DFT results

[MACE-MPA-0 (machine-learned potential)] SrHg2Ga2 (space group No. 139) (remark: without LO-TO splitting): top optical phonon = 128 cm⁻¹
[HSE06] A15 Ta3Pt (remark: without LO-TO splitting): top optical phonon = 272 cm⁻¹
[PBEsol] wurtzite zinc telluride (space group No. 186), -0.75% uniaxial strain parallel to [11-20] (remark: without LO-TO splitting): top optical phonon = 185 cm⁻¹ [expt.: unstrained ZnTe (zinc blende, F-43m): highest zone-centre phonon 177 cm⁻¹ (single crystal, 300 K, off-resonance Raman)]
[PBEsol] Ru2Si (space group No. 225), at 4 gigapascals (remark: without LO-TO splitting): top optical phonon = 416 cm⁻¹
[PBEsol] GaBAsSb (space group No. 25) (remark: without LO-TO splitting): top optical phonon = 561 cm⁻¹
[PET-OMAD-S (machine-learned potential)] InAl3N4 (space group No. 6) (remark: without LO-TO splitting): top optical phonon = 766 cm⁻¹
[PET-MAD-S 1.6 (machine-learned potential)] AgCuZnPbTe4 (space group No. 82) (remark: without LO-TO splitting): top optical phonon = 186 cm⁻¹
[PBEsol] PbHg2ZnSe4 (space group No. 6) (remark: without LO-TO splitting): top optical phonon = 208 cm⁻¹
[PBEsol] HfPdCuIn (space group No. 216), ε_biax = +4.5% in the (110) plane (remark: without LO-TO splitting): top optical phonon = 174 cm⁻¹
[MACE-MPA-0 (machine-learned potential)] D022 VPt3, +3% equibiaxial strain in (100), other strain components zero (remark: without LO-TO splitting): top optical phonon = 142 cm⁻¹
[PBEsol] B31 nickel monosilicide, -1% uniaxial strain parallel to [100] (remark: without LO-TO splitting): top optical phonon = 411 cm⁻¹ [expt.: NiSi (Pnma): highest zone-centre phonon 398 cm⁻¹ (film, Raman scattering at room temperature)]
[r2SCAN] Ge3N4 (space group P31c), +1.2% uniaxial strain along [11-20] (remark: without LO-TO splitting): top optical phonon = 897 cm⁻¹ [expt.: unstrained Ge3N4 (Fd-3m): highest zone-centre phonon 856 cm⁻¹ (powder, Raman spectroscopy)]
[r2SCAN] AgCd2AlTe4 (space group I-42m), +3% biaxial strain in the (001) plane (remark: without LO-TO splitting): top optical phonon = 297 cm⁻¹
[MACE-MPA-0 (machine-learned potential)] Ca4HgO5 (space group No. 87), in the Cd4HgO5 lattice (remark: without LO-TO splitting): top optical phonon = 377 cm⁻¹
[PET-MAD-S 1.6 (machine-learned potential)] Pt5Pd (space group No. 65), applied [001]–[100] shear of +3% (remark: without LO-TO splitting): top optical phonon = 192 cm⁻¹
[r2SCAN] Ba2RuAlO6 (space group Fm-3m) (remark: not the ground state; without LO-TO splitting): top optical phonon = 724 cm⁻¹
[PBEsol] Sc3GaN4 (space group No. 59) (remark: without LO-TO splitting): top optical phonon = 656 cm⁻¹
[SevenNet-0+D3(BJ) (machine-learned potential)] Sr6SnGeNF (space group F-43m) (remark: without LO-TO splitting): top optical phonon = 354 cm⁻¹
[r2SCAN+D3(BJ)] O1-NiO2 (space group P-3m1), +3.6% shear strain between [1-100] and [0001] (remark: without LO-TO splitting): top optical phonon = 683 cm⁻¹
[r2SCAN] YMn2Cu (space group No. 160) (remark: without LO-TO splitting): top optical phonon = 335 cm⁻¹
[PET-OMAD-S+D3(BJ) (machine-learned potential)] NaLi2BN2 (space group I4/mmm) (remark: without LO-TO splitting): top optical phonon = 1723 cm⁻¹
[r2SCAN] monteponite (cadmium monoxide), -1.6% uniaxial strain parallel to [001] (remark: without LO-TO splitting): top optical phonon = 309 cm⁻¹ [expt.: unstrained CdO (rocksalt, Fm-3m): highest zone-centre phonon 262 cm⁻¹ (infrared measurements)]
[PBEsol] Sc2CrAuC (space group No. 123), at 4 gigapascals (remark: without LO-TO splitting): top optical phonon = 725 cm⁻¹
[HSE06] Na4TlI5 (space group No. 71) (remark: without LO-TO splitting): top optical phonon = 152 cm⁻¹
[r2SCAN] InAl3Ga2N6 (space group Cm) (remark: without LO-TO splitting): top optical phonon = 758 cm⁻¹
[PET-OMat-S+D3(BJ) (machine-learned potential)] CuSi2P3 (space group Imm2) (remark: without LO-TO splitting): top optical phonon = 532 cm⁻¹
[SevenNet-l3i5 (machine-learned potential)] Ga4NP2As (space group No. 160) (remark: without LO-TO splitting): top optical phonon = 457 cm⁻¹
[r2SCAN+D3(BJ)] Mg2SiO4 (space group P-3m1), +2.4% uniaxial strain along [1-100] (remark: without LO-TO splitting): top optical phonon = 989 cm⁻¹ [expt.: unstrained Mg2SiO4 (Fd-3m): highest zone-centre phonon 834 cm⁻¹ (Raman)]
[r2SCAN] InGa3N4 (space group No. 160) (remark: without LO-TO splitting): top optical phonon = 729 cm⁻¹
[BEEF-vdW] RbKCaH4 (space group I4mm) (remark: without LO-TO splitting): top optical phonon = 1118 cm⁻¹
[HSE06] CrFeCoSn (space group No. 216) (remark: doubtful: the result may have an error that comes from the set-up or the analysis; without LO-TO splitting): top optical phonon = 251 cm⁻¹
[rigid-ion Morse (force field)] Mg3ZnSi2O8 (space group No. 8), +2% uniaxial strain parallel to [001] (remark: without LO-TO splitting): top optical phonon = 873 cm⁻¹